Calculated properties

* ordered Sc0.5Al0.5N (#123): GGA-PBEsol mean atomic volume 10 Å^3/atom
* CaSc2CO2 (I4/mmm), neutral O vacancy, 30-atom cell: GGA-PBE theoretical largest eigenvalue gap in the neighborhood of the Fermi level 0.619 eV, theoretical E_LUMO − E_HOMO 0.619 eV
* W3Ge2Si4 (C2/m), (001) surface, 13.7 Å film: GGA-PBEsol (remark: doubtful: it includes the strain energy of another functional's geometry) γ_surf 2.2 J/m^2
* NiSi (Pmmn): RPBE mean atomic volume 12 Å^3/atom [lab value: NiSi (Pnma): volume = 12.09 Å³/atom (diffraction)]
* AlAsGaIn4P5 (#8): GGA-PBE formation enthalpy -0.3 eV per atom
* Na2NbS6Ta (#146): optB88-vdW mean atomic volume 22 Å^3/atom
* BaFe2P2 (I4/mmm), (100) surface, 7.6 Å film: GGA-PBEsol (remark: doubtful) γ_surf 1.7 J/m^2
* Al2Ga(001) (#139), t_film = 17.6 Å: PET-OMat-S (machine-learned potential) γ_surf 0.8 J/m^2
* NbSSe (#156), neutral Cu_i defect, periodic cell with 36 atoms: PBE+D3(BJ) maximum atomic displacement in the host lattice 0.286 Å
* S2SnZn (#160), 2D sheet, 1 ML: rev-vdW-DF2 (remark: doubtful) reciprocal of the direction-averaged inverse hole effective mass 2.026 m_e
* As2GaIn2Sb (#156): GGA-PBEsol mean atomic volume 28 Å^3/atom
* BaBrPYb(11-20) (#160), t_film = 4.4 Å: HSEsol (remark: 4f levels left out) valence band maximum below the vacuum level 3.8 eV
* ZrTa2C3 (P-3m1): vdW-DF-cx electronic density of states near the Fermi level (within about 0.2 eV) 0.284 states/eV per atom
* Li2TaNbO6 (R3): GGA-PBEsol (remark: doubtful) effective mass of electrons 3.06 m_e
* 4H-Ag: GGA-PBE electronic density of states near the Fermi level (within about 0.2 eV) 0.279 states/eV per atom, mean magnitude of the group velocity on the Fermi surface 13.65 10⁵ m/s
* PtS2 (P-3m1), sheet, 4 layers: GGA-PBEsol electron affinity χ 4.7 eV
* MgO3Ti, film, in (0001) orientation,, about 9 Å thick, with strontium in place of the outermost magnesium: HSE03 electron affinity χ 0.8 eV
* InAs, (110) film, about 11 Å thick: LDA valence band maximum below the vacuum level 5.0 eV
* AlAs3Ga3Sb (#8): GGA-PBEsol mean atomic volume 24 Å^3/atom
* ordered InSe0.75S0.25 (#8), 2D sheet, layer count 2: r2SCAN+D3(BJ) (remark: doubtful) electron affinity χ 4.4 eV
* 3R-S2W, 2D sheet, 1 ML: HSE06@PBE theoretical smallest valence-to-conduction band gap at the same k-point 2.411 eV [lab value: bulk S2W (3R, R3m): smallest direct gap = 2.06 eV (77 K, A exciton transition energy, exciton binding not added)]
* RuZr, film, in (110) orientation,, about 11 Å thick, with molybdenum in place of the outermost ruthenium: PBE+SOC electronic density of states near the Fermi level (within about 0.2 eV) 0.903 states/eV per atom
* Ta2AsP (Imm2), (010) surface, 6.7 Å film: r²SCAN vacuum work function 4.8 eV
* HfLi2O6W (#146), Nb_Hf defect, on 1 of 4 sublattice sites: GGA-PBE (remark: doubtful) net magnetic moment of the simulation cell (spin only) 0.331 μ_B, largest local magnetic moment (spin contribution) 0.072 μ_B